First-principles data

When the (100) surface of LiMg3IrPtGa2 in P-4m2 is calculated with r²SCAN+rVV10, the surface energy σ is 1.25 J/m^2.
When Er3Au3Sb4 in I-43d, cubic is calculated with r²SCAN (remark: 4f moments left out), the magnetic moment per atom is 0.00 Bohr magnetons per atom.
When Zr19N20 in P-3m1, trigonal is calculated with r²SCAN, the formation energy from the elements is -1.86 eV per atom.
When H_i in Nb5Ge3B in P6_3/mcm, hexagonal is calculated with r²SCAN, the binding energy E_b of one inserted H atom is -0.82 eV, the volume change on inserting one H atom is 3.4 Å^3 and the ΔM_tot of the cell on adding one H atom is 0.00 μB.
When cubic lead zirconate is calculated with HSE, the mean atomic volume is 14.3 Å3/atom. When PbZrO3 (Pbam) is measured, the volume is 14.25 Å³/atom (300 K, diffraction).
We ran DD-r²SCANH with spin-orbit coupling on Os4ZnAl6Si in P2, monoclinic and found that its DD-r²SCANH direct–fundamental gap difference E_g,dir − E_g is 0.38 eV.
When wurtzite indium arsenide in P6_3mc, hexagonal is calculated with r²SCAN, the formation energy from the elements is -0.38 eV per atom. As measured, InAs (F-43m) has a formation enthalpy of -56.8 kJ/mol (298 K).
We ran r²SCAN on BaScHfAsSe3 in Pnma and found that its magnetic moment per atom is 0.00 Bohr magnetons per atom.
We ran r²SCAN on Cs2ZnTiTe4 in Fddd and found that its density is 4.46 g/cm³, its formation energy with respect to competing phases is -27 meV per atom and its cohesive energy (E_coh) is 3.11 eV per atom.
When ThP2 in Pnma is calculated with r²SCAN, the magnetic moment per atom is 0.00 Bohr magnetons per atom.
We ran HSEsol on Mg3ZnSe4 in P-43m and found that its theoretical smallest valence-to-conduction band separation at the same k-point is 3.14 eV, its theoretical band-gap energy (incl. SOC) is 3.00 eV, its density is 3.78 g/cm³ and its formation energy with respect to competing phases is 34 meV per atom.
We ran r²SCAN on the (001) face of vanadyl phosphate in P4/n, tetragonal and found that its surface energy σ is 0.13 J/m^2.
When Li2ZnSnSe2S2 in Pc, monoclinic is calculated with r²SCAN, the density is 3.77 g/cm³, the formation energy with respect to competing phases is 2 meV per atom and the cohesive energy (E_coh) is 3.36 eV per atom.
We ran r²SCAN+rVV10 on Sb2TeSe2 in R-3m and found that its magnetic moment per atom is 0.00 Bohr magnetons per atom.
We ran r²SCAN on SrHf2O5 in Amm2 and found that its theoretical smallest valence-to-conduction band separation at the same k-point is 4.57 eV.
When SmTiO2N in Pc, monoclinic is calculated with r²SCANh (remark: 4f levels left out), the theoretical smallest valence-to-conduction band separation at the same k-point is 2.90 eV.
We ran r²SCAN on Sr12Al14O33 in I-4 and found that its density is 3.48 g/cm³, its formation energy with respect to competing phases is 18 meV per atom and its cohesive energy (E_coh) is 6.07 eV per atom.
When Ca2MgMoO6 in P21/c is calculated with r²SCAN, the formation energy from the elements is -2.91 eV per atom.
When Ba2CeYTi2N6 in Cc, monoclinic is calculated with r²SCAN (remark: the magnetic order is undecided), the magnetic moment per atom is 0.08 Bohr magnetons per atom.
When Sc2Zr17Cu6Ga3Si25S4 in Amm2 is calculated with DFT-LDA, the incompressibility is 133 GPa.
When the (101) face of SrNdAlGeO6 in C2/c, monoclinic is calculated with r²SCAN, the surface energy σ is 1.47 J/m^2.
When the (010) surface of LaEuN3 in Cmcm is calculated with r²SCAN, the work function Φ is 3.19 eV.
We ran r²SCAN on ordered K1.2Li0.8BaMgH6 in R3m, rhombohedral and found that its modulus of rigidity is 23 GPa and its tensile modulus is 55 GPa.
We ran r²SCAN+U on CdNiFe15Ge7O32 in Cm, monoclinic and found that its mean atomic volume is 10.8 Å3/atom.